Calculated properties

Task: estimate the LDA (VWN) result for Mg2ZnCl6 [C2/m] (+2% biaxial strain in the (001) plane, other dimensions held).
Answer: computed minimum vertical band gap 4.247 eV

Q: What does WC give for AgCuZrS₃ [Cmcm]?
A: The computed minimum vertical band gap is 0.489 eV.

Q: What does PBE give for KBiHf₂O₆ [Amm2]?
A: The computed minimum vertical band gap is 3.987 eV.

In experiments on LiBiO3 (Pccn), the optical gap is 1.7 eV (diffuse reflectance).
Q: What does PBE0@PBE give for LiBiO₃ (lithium bismuthate) [R3̄]?
A: The computed minimum vertical band gap is 3.245 eV.

Experimentally, MgZn2O3 (alloy, P63mc) has a band gap of 3.99 eV (film, optical transmission).
Q: What does LDA give for MgZn2O3 [P3m1] (at 16 GPa)?
A: The computed minimum vertical band gap is 1.430 eV.

In the lab, unstrained Al2S3 (α, P61) shows a band gap of 4.1 eV (300 K).
Q: What does r2SCAN give for alpha-dialuminum trisulfide [P6₁] (+2% isotropic strain within the (0001) plane)?
A: The computed minimum vertical band gap is 3.728 eV.

Q: What does HSE06@PBE give for InGa₃Se₄ [Cm] (+0.8% isotropic strain within the (100) plane)?
A: The computed minimum vertical band gap is 1.206 eV.

Task: estimate the PBE0@PBE result for a 2D slab of MoS₂ (moly disulfide).
Answer: computed minimum vertical band gap 2.990 eV

Q: What does PBEsol give for BaSrTiSnO₆ [F4̄3m] (-3% isotropic strain within the (001) plane)?
A: The computed minimum vertical band gap is 3.317 eV.

Q: What does GLLB-SC give for PbSiS₄ [I4̄] (at 6 GPa)?
A: The computed minimum vertical band gap is 0.842 eV.

Task: estimate the PBE0@PBE result for In₂AlP₃ [P3m1] (same cell size and shape as In₂AlAs₃).
Answer: computed minimum vertical band gap 1.908 eV

Q: What does RPBE give for Ga₂AlP₃ [Cmc2₁] (ordered Cmc21 structure with 33% unlike-atom pairs)?
A: The computed minimum vertical band gap is 1.669 eV.

Q: What does HSE06@PBE give for Pb₂CdWO₆ [Imm2]?
A: The computed minimum vertical band gap is 4.646 eV.

Task: estimate the PW91 result for C₃Si₅ [C2/c].
Answer: computed minimum vertical band gap 0.448 eV

In the lab, ZnO (wurtzite, P63mc) at ambient pressure shows a band gap of 3.2 eV.
Task: estimate the HSE06@PBE result for wurtzite ZnO [P63mc] (at 4 GPa).
Answer: computed minimum vertical band gap 2.632 eV

Task: estimate the LDA result for ZrSnPtSe₆ [R3] (-1.6% isotropic strain within the (0001) plane).
Answer: computed minimum vertical band gap 0.907 eV